DFT results

r2SCAN meta-GGA predicts that HfPtSi [Pnma] has a volume of 16.0 Å³/atom. Measurements on HfPtSi (Pnma) find a volume of 15.91 Å³/atom (diffraction).
r2SCAN meta-GGA gives K₂Mg₃S₄ [P2/c] a volume of 25.3 Å³/atom.
r2SCAN meta-GGA gives CoPd₅ [Cmmm] a volume of 14.5 Å³/atom.
r2SCAN meta-GGA gives NaCaYMoO₆ [P2₁] a volume of 12.7 Å³/atom.
r2SCAN meta-GGA predicts that SrLu₂O₄ [Cmcm] has a volume of 14.1 Å³/atom.
r2SCAN meta-GGA predicts that ZnSe₂ [P4̄2₁m] has a volume of 25.7 Å³/atom.
r2SCAN meta-GGA gives Heusler GdCu₂In a volume of 18.3 Å³/atom. In experiments on it, the volume is 18.31 Å³/atom (diffraction).
r²SCAN+rVV10 gives Y₄BiTe₃ [Pm3̄m] a volume of 29.4 Å³/atom.
rev-vdW-DF2 predicts that HfSe3 [P21/m] has a volume of 23.4 Å³/atom.
r2SCAN meta-GGA gives GdCrB₄ [Pbam] a volume of 10.0 Å³/atom.
r2SCAN meta-GGA predicts that Na₃Mg₂Sn [I4₁/amd] (no spin) has a volume of 25.4 Å³/atom.
r²SCAN+rVV10 gives LaNi2GeSb [P4/nmm] a volume of 18.4 Å³/atom.